cubic strontium difluoride [Fm3̄m], (110)-plane biaxial strain: -2% by PET-OMat-S (machine-learned potential) -> volume 16 Å3/atom; vs expt.: unstrained SrF2 (Fm-3m): volume 16.26 Å³/atom (diffraction)
ZnBi [Pbca], (001)-plane biaxial strain: +0.8% by SevenNet-l3i5 (machine-learned potential) -> volume 29 Å3/atom; vs expt.: unstrained ZnBi (P63mc): volume 33.44 Å³/atom (diffraction)
TaVS₅ [I4mm], external pressure of 4 GPa by PET-OMAD-S (machine-learned potential) -> volume 28 Å3/atom
Al₄Se₃S [P3m1] by PBE+D3(BJ) -> volume 24 Å3/atom
TaPtS₄ [P2/m], external pressure of 0.5 GPa by DFT (LDA) -> volume 18 Å3/atom
SnZrWSe6 [P3m1] by rev-vdW-DF2 -> volume 24 Å3/atom
TaMnB2 [Amm2] by PET-OMat-S (machine-learned potential) -> volume 10 Å3/atom
Zr₃Ta₃Pb₄ [Amm2] by PET-OMat-S (machine-learned potential) -> volume 23 Å3/atom
ZnCu₃S₄ [P4mm] by rev-vdW-DF2 -> volume 19 Å3/atom
Na₃Ag₂Cl₅ [C2/m], under uniaxial strain of +0.75% in the [001] direction by DFT-PBE -> volume 23 Å3/atom
PtCu₆ [R3̄m], (0001)-plane biaxial strain: -3% by PET-OMat-S (machine-learned potential) -> volume 12 Å3/atom
Hg4S3Te [P3m1] by Stillinger-Weber (force field) -> volume 27 Å3/atom
CdSnO₂ [P4mm] by rev-vdW-DF2 -> volume 17 Å3/atom
NiAl₄ [C2/m], external pressure of 10 GPa by PET-OMAD-S (machine-learned potential) -> volume 13 Å3/atom
W₂Mo₂Se₃Te₅ [P3m1] by rev-vdW-DF2 -> volume 23 Å3/atom
Li₇TaO₆ [R3], under uniaxial strain of -1.5% in the [0001] direction by DFT (LDA) -> volume 9 Å3/atom
AlGaMgO₄ [R3m] by DFT-r2SCAN -> volume 10 Å3/atom
Al₂SeS [P6̄m2] by DFT (LDA) -> volume 22 Å3/atom
Ba₂Sn₂O₅Te [I422], external pressure of 2 GPa by DFT-r2SCAN -> volume 17 Å3/atom
RbLiF₂ [C2/c], under uniaxial strain of +1.6% in the [100] direction by DFT-PBEsol -> volume 16 Å3/atom; vs expt.: unstrained RbLiF2 (C2/c): volume 15.92 Å³/atom (diffraction)
Ta₃W₂C₅ [I4/mmm], (001)-plane biaxial strain: +0.8% by DFT-PBE -> volume 11 Å3/atom
Au₂In₂Bi [P3m1] by DFT-r2SCAN -> volume 25 Å3/atom
Ge₄Sn [I4̄m2] by revTPSS -> volume 25 Å3/atom
LuAuGe [P63mc], -0.5% uniaxial strain along [0001] by DFT-PBE -> volume 20 Å3/atom; vs expt.: unstrained LuAuGe (P63mc): volume 19.68 Å³/atom (diffraction)